Computed values

HSE06 predicts that SrCaPb [Pnma] has a calculated largest Eg near the Fermi energy of 0.644 eV and a calculated energy gap between occupied and unoccupied states of 0.644 eV.
HSE06 gives Rh at the Si position in orthorhombic SiS2 (x_Rh = 10%) (remark: doubtful) a calculated largest Eg near the Fermi energy of 1.429 eV.
AM05 predicts that K at the Sr position in BaSrNCl [R3m] (1 out of 7) has a calculated largest Eg near the Fermi energy of 1.890 eV and a calculated energy gap between occupied and unoccupied states of 0.000 eV.
LDA predicts that Ge at the Zn position in wurtzite ZnSe (1 out of 18) has a calculated largest Eg near the Fermi energy of 0.544 eV and a calculated energy gap between occupied and unoccupied states of 0.544 eV. Experimentally, undoped ZnSe (wurtzite, P63mc) has a band gap of 2.8 eV (300 K, direct).
r2SCAN gives As substituting for Se (next to 3 Cu and 1 Nb) in Cu6TaNbSe8 [F-43m] (3.12% As) a calculated largest Eg near the Fermi energy of 1.452 eV and a calculated energy gap between occupied and unoccupied states of 0.000 eV.
r2SCAN gives Mn at the Sn position in cubic SnO2 [Pa-3] (1 out of 16) a calculated largest Eg near the Fermi energy of 1.806 eV and a calculated energy gap between occupied and unoccupied states of 1.806 eV. In the lab, SnO2 (phase not stated) shows a band gap of 3.5 eV (approximate value, undoped n-type).
PBEsol+D3(BJ) gives Na at the Te position (4-fold site) in Ga2Te5 [I4/m] (1 out of 20) a calculated largest Eg near the Fermi energy of 0.966 eV and a calculated energy gap between occupied and unoccupied states of 0.000 eV. In the lab, Ga2Te5 (I4/m) shows a smallest direct gap of 1.36 eV (film, optical absorption corrected for scattering).
LDA predicts that a neutral Cu interstitial in CdTiTeO6 [P312] (supercell of 27 atoms) has a calculated largest Eg near the Fermi energy of 0.354 eV and a calculated energy gap between occupied and unoccupied states of 0.000 eV.